Computed values

crystal, space group, system, expt., functional, remark, result
Sc2GaAlO6, R3, on the lattice of In2GaAlO6, -, HSE03, -, calculated smallest direct gap 5.267 eV
monoclinic Al3BN4, "C2/m, no. 12", -, -, PBEsol, -, calculated smallest direct gap 3.140 eV
hexagonal GeTi, "P6_3mc, no. 186", keeping the SnGe lattice, -, HSE06, -, calculated smallest direct gap 1.212 eV
tetragonal Ge5SSeTe3, "I4mm, no. 107", -, -, LAK, -, calculated smallest direct gap 0.287 eV
trigonal SSeTeZn3, "P3m1, no. 156", -, -, PW91, -, calculated smallest direct gap 0.332 eV
trigonal AsB3PSb, "P3m1, no. 156", -, -, GW (G0W0@PBE), -, calculated smallest direct gap 1.943 eV
monoclinic BaO3P, "P2_1/c, no. 14", +3% uniaxial strain parallel to [100], -, PBE, -, calculated smallest direct gap 5.224 eV
rhombohedral AlO3Y, "R32, no. 155", at 6 GPa, -, HSE06, -, calculated smallest direct gap 6.107 eV
omeiite (As2Os), "Pnnm, no. 58", -, -, HSE06, -, calculated smallest direct gap 1.627 eV
cubic BiBr6Cs2Li, "Fm-3m, no. 225", -, -, PBE0@PBE, -, calculated smallest direct gap 4.839 eV
TiSi2GeO8, P-1, at 16 GPa, -, LDA, -, calculated smallest direct gap 1.699 eV
ZrGeTe4, Cmc21, +1.5% shear strain between [100] and [001], -, HSE06@PBE, -, calculated smallest direct gap 0.785 eV
trigonal CdMgO3Zn, "P-3m1, no. 164", ε_biax = +1% in the (11-20) plane, -, HSE06, -, calculated smallest direct gap 2.479 eV
orthorhombic GeO4Sn, "Cmmm, no. 65", "+2% biaxial strain parallel to (001), zero out-of-plane strain", -, HSE06@PBE, -, calculated smallest direct gap 1.965 eV
Na3SbO4, P-43n, -2% biaxial strain in the (111) plane, -, r²SCAN, -, calculated smallest direct gap 2.941 eV
α-quartz SiO2, P3221, -, "SiO2 (P42/mnm): optical gap 8.75 eV (single crystal, 290 K, optical absorption threshold)", PBEsol, -, calculated smallest direct gap 6.090 eV
WSe2, -, sheet, -, LDA+SOC, -, calculated smallest direct gap 1.386 eV
CdHgZn2Se4, P3m1, -, -, PBE, -, calculated smallest direct gap 0.205 eV
monoclinic Mo4Se7Te, "Cm, no. 8", "uniaxial ε_[001] = +2%, ε⊥ = 0", -, LDA, -, calculated smallest direct gap 1.110 eV
SeSn, -, "2D form, biaxially strained in plane by +2%", -, HSE03, "doubtful: the k-points may have missed a band edge, or a crossing of bands", calculated smallest direct gap 1.256 eV
hexagonal La2O3, P-3m1, -, "La2O3 (C-form, Ia-3): optical gap 5.6 eV (film, onset of strong absorption, UV absorption edge)", GW (G0W0@PBE), -, calculated smallest direct gap 5.502 eV
WMo3Se8, P-6m2, +1% biaxial strain in the (0001) plane, -, LDA, -, calculated smallest direct gap 1.326 eV
TlAlO2, Fd-3m, -, -, HSE06@PBE, -, calculated smallest direct gap 3.806 eV
rhombohedral InNi2O6Sb, "R3, no. 146", -, "ordered moment 1.89 μB (trigonal corundum-related Ni3TeO6 type, for Ni, 1.7 K, neutron powder diffraction)", HSEsol, -, calculated smallest direct gap 2.560 eV; maximum local spin moment 1.678 μ_B